tetragonal AlCuRu in I4mm by WC → density of states within about 0.2 eV of the Fermi level 0.976 states/eV per atom, mean Fermi velocity 2.947 10⁵ m/s
orthorhombic CoFeNi₂ in Pmm2, +1.6% biaxial strain in the (010) plane by GGA-PBEsol (remark: doubtful) → energy relative to the unstrained cell 4.485 meV/atom
rhombohedral ordered ZnS₀.₅Se₀.₅ in R3m by HSE06@PBE → calculated band gap 2.3 eV
trigonal MoS₄Se₂W₂ in P3m1, -2% uniaxial strain along [0001] by GFN1-xTB (tight binding) → volume 17 Å³ per atom
orthorhombic MnNa₂Nb₂O₇ in Cmcm by PBE+U → energy of formation -2.6 eV per atom
orthorhombic As₂Cl₂Na₃V in Fmm2, at 1 GPa by AM05 → hole mass (harmonic mean over directions) 0.392 m_e
rhombohedral ordered CdS₀.₅Se₀.₅ in R-3m by TPSS → energy of formation -0.5 eV per atom
cubic Ag₄BrN in P-43m by HSE → calculated smallest direct gap 1.235 eV
SeTeW, 2D sheet, +2.25% biaxial strain in its plane by Stillinger-Weber (force field) (remark: without LO-TO splitting) → top optical phonon 340 cm⁻¹
GeSc2Se2Te2 in R3m, +2% biaxial strain in the (0001) plane by rVV10 → strain normal to the (0001) plane -1.460 %
Te11Se in C2, -2% biaxial strain in the (001) plane by GGA-PBEsol (remark: doubtful) → energy relative to the unstrained cell 4.342 meV/atom
hexagonal CNa₂O₃, +4.5% biaxial strain in the (0001) plane by WC (remark: doubtful) → hole mass (harmonic mean over directions) 2.401 m_e
Sc2GaAlO6 in R3 by GGA-PBE → volume 11 Å³ per atom
monoclinic GeN₂OSi in Cm by GGA-PBE (remark: doubtful) → hole mass (harmonic mean over directions) 2.801 m_e
AgTi2MnF10 in Fddd by PBE+U → lattice constant a 7.765 Å, lattice constant b 13.52 Å, lattice constant c 16.37 Å
monoclinic BeS₂Sn in Cm by PBE+D3(BJ) → lowest optical phonon at the zone centre (negative if imaginary) 108.7 cm⁻¹, mean electronic relative permittivity 8.578, long-wavelength refractive index (mean over directions) 2.929
hcp Ti by PET-OMat-S (machine-learned potential) → bulk modulus 108 GPa [expt.: bulk modulus = 114 GPa (hcp alpha phase, compression experiment)]
cubic FePd₂Rh in Fm-3m by GGA-PBEsol → density of states within about 0.2 eV of the Fermi level 1.371 states/eV per atom, mean Fermi velocity 2.537 10⁵ m/s, spin polarisation near the Fermi level -5.50 %, largest spin moment on one atom 3.089 μB
orthorhombic Ge₂O₈SnTi in Cmmm by HSE → calculated band gap 3.5 eV
trigonal ordered In₀.₅Ga₀.₅Sb in P3m1, -3% biaxial strain in the (10-10) plane, other dimensions held by PET-MAD-S 1.6 (machine-learned potential) → energy relative to the unstrained cell 20.58 meV/atom, mean in-plane stress, positive in tension -3.689 GPa
ScTiN2 in P4/mmm, at 5 GPa by rSCAN → calculated band gap 0.0 eV
monoclinic CdMg₄O₆Zn in Pm, +1% biaxial strain in the (001) plane, other dimensions held by PBE0 → calculated band gap 4.7 eV
monoclinic ordered Sn₀.₅Ge₀.₅Bi₂Te₄ in C2/m by rev-vdW-DF2 → volume 33 Å³ per atom
tetragonal ordered HfSn₀.₅Si₀.₅O₄ in I-4m2 by GGA-PBE → volume 12 Å³ per atom